Calculations on NiTiS3 (space group R-3, rhombohedral) with r²SCAN yield a volume per atom of 17.4 Å3/atom. Calculations on Rb2PbCrCl6 (space group P-1) with r2SCAN+rVV10 yield a volume per atom of 28.0 Å3/atom. With r2SCAN+U, we obtain for Rb2Sn2O3 (space group R-3m) a volume per atom of 23.3 Å3/atom. Experimentally, it has a volume of 23.07 Å³/atom (diffraction). With r²SCAN, we obtain for Fe6NiGa (space group Fm-3m) a volume per atom of 11.9 Å3/atom. With r²SCAN, we obtain for CaFe3Tc4O12 (space group Im-3) a volume per atom of 10.8 Å3/atom. With r2SCAN+U, we obtain for Rb2NiPdF6 (space group P63/mmc, hexagonal) a volume per atom of 15.2 Å3/atom. Calculations on BaMg5Sb4 (space group P-3m1, trigonal) with HSEsol yield a volume per atom of 28.5 Å3/atom. Calculations on BaBiO2Br (space group P4/mmm, tetragonal) with r2SCAN+rVV10 yield a volume per atom of 22.1 Å3/atom. With r2SCAN+rVV10, we obtain for InIr2NbS6 (space group R3, rhombohedral) a volume per atom of 22.3 Å3/atom. With r2SCAN+rVV10, we obtain for IrSbSe2S (space group Pnma, orthorhombic) a volume per atom of 22.0 Å3/atom. Calculations on Na2NiTiO4 (space group Pmma, orthorhombic) with r²SCAN yield a volume per atom of 10.4 Å3/atom. With r²SCAN, we obtain for La2CoCrO6 (space group R-3) a volume per atom of 11.4 Å3/atom. Calculations on Sc2TeI2 (space group R-3m) with r2SCAN+rVV10 yield a volume per atom of 30.3 Å3/atom. With r2SCANh, we obtain for Ca2HfTiO6 (space group R3) a volume per atom of 12.7 Å3/atom. With HSE06, we obtain for BaAu2O4 (space group Cmmm) a volume per atom of 17.8 Å3/atom. Measurements on BaAu2O4 (I41/a) find a volume of 15.14 Å³/atom (diffraction). With r²SCAN, we obtain for shandite-type Pd3Pb2Se2 a volume per atom of 21.7 Å3/atom. With r²SCAN, we obtain for LuAl(BO3)2 (space group C2) a volume per atom of 9.8 Å3/atom. Calculations on Cs3VF5 (space group P63/mcm, hexagonal) with r2SCAN+U yield a volume per atom of 21.2 Å3/atom. Calculations on ScHf3Ni2Si4 (space group Cm, monoclinic) with r²SCAN yield a volume per atom of 15.6 Å3/atom. Calculations on Cs2Pb3S4 (space group C2/c, monoclinic) with r2SCAN+rVV10 yield a volume per atom of 32.9 Å3/atom. With r²SCAN, we obtain for TiVIn2 (space group P4/mmm, tetragonal) (without spin polarization) a volume per atom of 18.0 Å3/atom. Calculations on Si3B4O12 (space group Cm, monoclinic) with r²SCAN yield a volume per atom of 23.1 Å3/atom. Calculations on ScBe3As3 (space group R-3) with r²SCAN yield a volume per atom of 16.6 Å3/atom. With r²SCAN, we obtain for HfZrIr (space group Pnma, orthorhombic) a volume per atom of 20.2 Å3/atom.